crystal; symmetry; system; method; volume [Å³/atom]; experiment
magnesium zinc oxide (Mg3Zn4O7); R3m; R3m configuration, 14% heteroatomic pairs; PBE; 12.3; -
fcc palladium; -; pressure: 1.5 GPa; r2SCAN+SOC; 14.8; Pd (Fm-3m) at ambient pressure: volume 14.75 Å³/atom (diffraction)